Simulation summary

Formula  Space group  Method  Remark  Result  measured
Fe3AlO6  R3m  r2SCAN meta-GGA  -  largest atomic moment 3.80 μB; magnetisation 0.57 T; lead of parallel spins over the best other order -219.6 meV per magnetic atom  -
LaMn2TeO6  P1  r2SCAN meta-GGA  -  largest atomic moment 3.87 μB; magnetisation 0.00 T; lead of parallel spins over the best other order -21 meV per magnetic atom  -
Ti3VNi4Sn4  P-43m  r2SCAN meta-GGA  -  largest atomic moment 1.60 μB; magnetisation 0.06 T; size of the spin polarisation at Fermi level 92 %; lead of parallel spins over the best other order 23 meV per magnetic atom  -
LiMnTe2  I-42d  r2SCAN meta-GGA  -  largest atomic moment 4.08 μB; magnetisation 0.38 T; size of the spin polarisation at Fermi level 100 %; lead of parallel spins over the best other order 89 meV per magnetic atom  -
Li2CrS2Cl  R-3m  r2SCAN meta-GGA  -  largest atomic moment 2.79 μB; magnetisation 0.36 T; lead of parallel spins over the best other order 0.0 meV per magnetic atom  -
Cu2O3  R-3c  DFT (PBE)  -  largest atomic moment 0.34 μB; magnetisation 0.00 T; size of the spin polarisation at Fermi level 0.0 %; lead of parallel spins over the best other order -2 meV per magnetic atom  -
BeMn3O4  P-43m  r2SCAN+U  -  largest atomic moment 3.98 μB; magnetisation 0.00 T; lead of parallel spins over the best other order -199 meV per magnetic atom  -
MnF3  C2/m  r2SCAN+U  -  largest atomic moment 3.15 μB; magnetisation 0.00 T; lead of parallel spins over the best other order -15 meV per magnetic atom  MnF3 (monoclinic, C2/c): ordered moment 4 μB (for Mn, neutron diffraction)
Sr2Fe3As4  P2/c  r2SCAN meta-GGA  the magnetic order is undecided  largest atomic moment 2.98 μB; magnetisation 0.00 T; size of the spin polarisation at Fermi level 0.0 %; lead of parallel spins over the best other order -215.9 meV per magnetic atom  -
GdZrIr4  F-43m  r2SCAN meta-GGA  -  largest atomic moment 7.08 μB; magnetisation 0.79 T; size of the spin polarisation at Fermi level 2 %; lead of parallel spins over the best other order 7 meV per magnetic atom  -
CrO  R-3m  r2SCAN meta-GGA  -  largest atomic moment 2.89 μB; magnetisation 0.00 T; size of the spin polarisation at Fermi level 0.0 %; lead of parallel spins over the best other order -193 meV per magnetic atom  -
Na2Pb4V2O9  C2  r2SCAN+U  the magnetic order is undecided  largest atomic moment 0.73 μB; magnetisation 0.08 T; lead of parallel spins over the best other order 0.0 meV per magnetic atom  -
orthorhombic LaFeO3  Pnma  r2SCAN+rVV10  -  largest atomic moment 3.79 μB; magnetisation 0.00 T; lead of parallel spins over the best other order -320 meV per magnetic atom  ordered moment 4.65 μB (for Fe, 43 K, neutron powder diffraction), saturation magnetisation 0.008294 T (weak ferromagnetism of canted antiferromagnet)
NdMnCuGe2  P42/mmc  r2SCAN meta-GGA  4f moments left out  largest atomic moment 3.58 μB; magnetisation 0.47 T; size of the spin polarisation at Fermi level 29 %; lead of parallel spins over the best other order 57.7 meV per magnetic atom  -
full-Heusler MnFe2P  -  r2SCAN meta-GGA  -  largest atomic moment 2.87 μB; magnetisation 0.00 T; size of the spin polarisation at Fermi level 0.0 %; lead of parallel spins over the best other order -7 meV per magnetic atom  -
CoReO4  Cmmm  r2SCAN+U  -  largest atomic moment 2.58 μB; magnetisation 0.00 T; lead of parallel spins over the best other order -30 meV per magnetic atom  -
La3PI2  P3m1  r2SCAN+rVV10  -  largest atomic moment 0.26 μB; magnetisation 0.00 T; size of the spin polarisation at Fermi level 0.0 %; lead of parallel spins over the best other order -18 meV per magnetic atom  -
CoCrO3  R32  DFT (PBE)  -  largest atomic moment 2.17 μB; magnetisation 0.00 T; lead of parallel spins over the best other order -34 meV per magnetic atom  -
EuTl3  P63/mmc  r2SCAN meta-GGA  -  largest atomic moment 6.99 μB; magnetisation 0.00 T; size of the spin polarisation at Fermi level 0.0 %; lead of parallel spins over the best other order -26 meV per magnetic atom  -
YScAl3  Pmmn  r2SCAN meta-GGA  -  largest atomic moment 0.25 μB; magnetisation 0.00 T; size of the spin polarisation at Fermi level 0.0 %; lead of parallel spins over the best other order -1 meV per magnetic atom  -
Mn4Co4BP3  Pm  r2SCAN meta-GGA  -  largest atomic moment 3.29 μB; magnetisation 1.25 T; size of the spin polarisation at Fermi level 45 %; lead of parallel spins over the best other order 16 meV per magnetic atom  -
Tl2FePdF6  P4/mmm  r2SCAN+U  -  largest atomic moment 3.41 μB; magnetisation 0.00 T; lead of parallel spins over the best other order -180 meV per magnetic atom  -
AlU3O6(OH)6  R-3  r2SCAN+U  -  largest atomic moment 0.85 μB; magnetisation 0.00 T; lead of parallel spins over the best other order -8 meV per magnetic atom  -
Fe2Co2Ge  R-3m  r2SCAN meta-GGA  -  largest atomic moment 2.85 μB; magnetisation 1.72 T; size of the spin polarisation at Fermi level 24 %; lead of parallel spins over the best other order 133 meV per magnetic atom  -